First-principles data

| Crystal | Symmetry | System | Method | Volume per atom [Å^3/atom] | measured |
|---|---|---|---|---|---|
| Ga3AlN2P2 | Cm, no. 8 | -1.6% uniaxial strain along [010] | PET-OMat-S (machine-learned potential) | 16 | - |
| Si11C | Pm, no. 6 | -0.5% biaxial strain in the (001) plane | MACE-MPA-0 (machine-learned potential) | 19 | - |
| Al3Ga3N4As2 | P3m1, no. 156 | +1.6% biaxial strain in the (0001) plane | DFT (PBEsol) | 14 | - |
| BaSi | Cmcm, no. 63 | - | DFT (PBE) | 32 | volume = 30.97 Å³/atom (diffraction) |